Computed values

Zn2Mo3O8 (P63mc), on the r2SCAN+U structure
functional: LAK
calculated minimum direct band gap: 2.04 eV
lab value: smallest direct gap 1.9 eV (single crystal, photoelectrochemical photocurrent spectrum)

B33 ZrPt
functional: rVV10
a-axis lattice constant: 3.467 Å
b-axis length: 10.506 Å
unit-cell edge length c: 4.361 Å

Cs2HgSn3Se8 (P212121)
functional: vdW-DF-cx
a-axis lattice constant: 7.918 Å
b-axis length: 12.488 Å
unit-cell edge length c: 18.473 Å
lab value: a = 7.92, b = 12.666, c = 18.538 Å (293 K, diffraction, on the paper's own axes)

Er3Al5O12 (Ia-3d)
functional: r2SCAN+D4
longitudinal velocity of sound: 7.38 km s⁻¹
speed of sound (shear): 4.26 km s⁻¹
Debye temperature θ_D: 642 K
lab value: Debye temperature 630 K

gamma-LiAlO2
functional: r2SCAN0
Debye temperature θ_D: 706 K
lab value: LiAlO2 (phase not stated): Debye temperature 676 K (calorimetric, low-temperature heat capacity)

NdAlGe (I41md)
functional: BLYP
longitudinal velocity of sound: 4.47 km s⁻¹
speed of sound (shear): 2.59 km s⁻¹
Debye temperature θ_D: 296 K

defect chalcopyrite CdGa2S4
functional: revPBE+D3
calculated VBM–CBM gap: 2.37 eV
lab value: band gap 3.44 eV (298 K, direct; nature of gap disputed, absorption)

CdCl2-type MnCl2
functional: vdW-DF3-opt2
volume per atom: 22.1 A^3/atom

PdH (Fm-3m)
functional: optB86b-vdW
volume per atom: 8.7 A^3/atom
lab value: volume 8.52 Å³/atom (diffraction)

rocksalt LaSe
functional: rVV10
a-axis lattice constant: 6.159 Å
lab value: a = 6.066 Å (NaCl type)

magnesite (MgCO3) (R-3c)
functional: GGA-PBE
volume per atom: 9.7 A^3/atom
lab value: volume 9.32 Å³/atom (diffraction)

LiClO4 (Pnma)
functional: PBE0
calculated VBM–CBM gap: 9.20 eV

cubic Na2WO4
functional: rVV10
a-axis lattice constant: 9.144 Å
lab value: a = 9.13 Å (spinel, 298 K)

hexagonal CrH (P63/mmc)
functional: r²SCAN
spin magnetic moment μ_S on the chromium atom: 2.34 Bohr magnetons

ScOs2 (P63/mmc)
functional: BEEF-vdW
volume per atom: 16.8 A^3/atom

K2Mg(CO3)2 (R-3m)
functional: AM05
volume per atom: 12.3 A^3/atom

Pb2Nb2O3(SeO3)4 (C2/c)
functional: revPBE
volume per atom: 17.5 A^3/atom
lab value: volume 15.45 Å³/atom (293 K, diffraction)

Zr3Al (Pm-3m)
functional: r²SCAN
bulk modulus: 102 GPa

epsilon-FeSi (P213)
functional: HSE06+D3
volume per atom: 10.8 A^3/atom

zircon-type YAsO4 (I41/amd), on the r2SCAN structure
functional: PBEsol-1/2
calculated minimum direct band gap: 5.92 eV

half-Heusler TiNiSn (F-43m)
functional: PBEsol, at 300 K with vibrations, on the crystal relaxed again in that
volume per atom: 17.0 A^3/atom
lab value: volume 17.47 Å³/atom (diffraction)

ZrSnS3 (Pnma)
functional: r2SCAN+D3
calculated minimum direct band gap: 1.14 eV
lab value: band gap 1.21 eV (powder, optical measurement)

MnPd (Pm-3m)
functional: HSE06+D3
spin magnetic moment μ_S on the manganese atom: 4.33 Bohr magnetons
lab value: MnPd (CuAuI type, P4/mmm): ordered moment 4.4 μB (for Mn, 298 K, neutron diffraction)

åkermanite (Ca2MgSi2O7)
functional: revPBE
a-axis lattice constant: 7.969 Å
unit-cell edge length c: 5.113 Å
lab value: a = 7.835, c = 5.01 Å (akermanite, single crystal, X-ray diffraction)

B1 SrO
functional: vdW-DF2
remark: without LO-TO splitting
highest Γ-point phonon frequency: 203 cm⁻¹
lab value: highest zone-centre phonon 224 cm⁻¹

tiemannite (HgSe)
functional: vdW-DF2
calculated VBM–CBM gap: 0.00 eV
lab value: band gap 0.0 eV (zero-gap material)

gamma-CuTi-type ZrAg
functional: PET-OMATPES (a learned potential that was trained on r2SCAN), at its own relaxed structure and not DFT's
formation enthalpy: -0.13 eV atom⁻¹

Eu3In2P4 (Pnnm)
functional: optB88-vdW
spin magnetic moment μ_S on the europium atom: 6.74 Bohr magnetons

Tl2CdSnSe4 (I-42m)
functional: SCAN
volume per atom: 28.5 A^3/atom

scheelite-type PbWO4 (I41/a)
functional: PBE+U
static dielectric constant ε_0: 30.2
lab value: static permittivity 21.4 (ceramic, microwave frequency)

KY(TeO3)2 (Pnma)
functional: GGA-PBE
volume per atom: 18.8 A^3/atom
lab value: volume 17.39 Å³/atom (298 K, diffraction)

V2GeC MAX phase
functional: HSE06+D3
a-axis lattice constant: 2.947 Å
unit-cell edge length c: 11.706 Å
lab value: a = 3, c = 12.25 Å (MAX phase)